First-principles data

Crystal & Symmetry & Case & Method & Remark & Result & experiment \\
\hline
MgZr3N & Pm-3m & - & r2SCAN & - & electronic density of states near the Fermi level (within about 0.2 eV) 0.481 states/eV per atom; G$_{VRH}$ 70.93 GPa; Hill-averaged Young's modulus 180.8 GPa; C$_{11}$ 227.3 GPa; C$_{12}$ 86.44 GPa; C$_{44}$ 71.28 GPa & - \\
AlB2-type manganese diboride & P6/mmm & - & r2SCAN & not the ground state & electronic density of states near the Fermi level (within about 0.2 eV) 0.403 states/eV per atom; G$_{VRH}$ 106.7 GPa; Hill-averaged Young's modulus 261.1 GPa; C$_{11}$ 459.5 GPa; C$_{44}$ 85.67 GPa; largest atomic spin magnetic moment 2.988 μB & ordered moment 2.6 μB (powder, for Mn, neutron diffraction) \\
InB2NSb2 & P3m1 & on the lattice of GaB2NSb2 & r²SCAN+SOC & - & electronic density of states near the Fermi level (within about 0.2 eV) 0.059 states/eV per atom & - \\
Ta3Ti3Ir2 & R32 & on the lattice of Zr3Ti3Ir2 & r2SCAN & - & electronic density of states near the Fermi level (within about 0.2 eV) 0.815 states/eV per atom & - \\
Au$_5$Sn & R32 & under biaxial strain of -1.5% in the (0001) plane & HSE06 & doubtful: the k-mesh, or the interpolation on it, may be too coarse & electronic density of states near the Fermi level (within about 0.2 eV) 0.191 states/eV per atom; strain energy 4.563 meV per atom & - \\
LaRuFeSi$_2$ & I-4m2 & - & TPSS & - & electronic density of states near the Fermi level (within about 0.2 eV) 0.547 states/eV per atom & - \\
Ta$_3$Ru$_4$Cu & Pmmm & - & r2SCAN & - & electronic density of states near the Fermi level (within about 0.2 eV) 0.289 states/eV per atom & - \\
V$_5$RuGe$_2$ & P-4m2 & - & HSE03 & - & electronic density of states near the Fermi level (within about 0.2 eV) 0.420 states/eV per atom & - \\